C6H3O4N2Cl (P21/c): theory against experiment

Volume: calculated: r²SCAN+rVV10 11.8 Å³/atom | measured: 12.34 Å³/atom (150 K, diffraction)